Within TM, hafnium zirconium oxide (Hf3ZrO8) (P-4m2) (-2.25% equibiaxial strain in (100)) is found to have a V/N of 10.8 Å³/atom. Within HSE03+SOC, hafnium titanium nitride (Hf2TiN2) (R-3m) (+1.12% [0001]/[1-100] shear strain) (remark: doubtful: the average over energy may be far from the value at the Fermi level itself, and can even change the other way) is found to have a density of states N(E) averaged over approximately E_F ± 0.2 eV of 0.301 states/eV per atom. Au3InSnBi intermetallic (R3) was studied in HSE06, where its computed energy gap equals 0.00 eV. Ba2SeTe (P4/mmm) was studied in AFQMC, where its E_coh per atom equals 4.386 eV per atom. Within PBEsol, CsLi2Sb (R-3m) is found to have a formation energy per atom of -0.58 eV per atom. Within HISS+SOC, diphosphorus trisulfide (P21/c) is found to have a computed energy gap of 3.59 eV. In experiments on unstrained Sc2Si2O7 (C2/m), the volume is 11.47 Å³/atom (diffraction). thortveitite-type scandium pyrosilicate (+1.2% equibiaxial strain in (001)) was studied in PBEsol, where its V/N equals 11.6 Å³/atom. MnPSe (Pmn21) was studied in optB86b-vdW (remark: doubtful: the gap is so narrow that the bands may be crossed or inverted), where its computed energy gap equals 0.08 eV. Within HSE06, Na2AsF5 (I4mm) is found to have a volumetric mass density of 3.114 g cm⁻³, an average nearest-neighbor distance of 2.024 Å, a length of lattice vector a of 5.812 Å, a lattice parameter c of 6.816 Å and a ⟨d⟩ from the Na site to its 10 NNs of 2.732 Å. Sr4GeTeI2 (P2/m) (-1.5% uniaxial strain along [100]) was studied in rev-vdW-DF2, where its V/N equals 38.2 Å³/atom. Within r²SCAN, rubidium lithium copper bromide (RbLiCu2Br4) (I222) is found to have a formation energy per atom of -1.19 eV per atom. Within r²SCAN, SnPbSi2O8 (C2/m) is found to have a formation energy per atom of -2.00 eV per atom.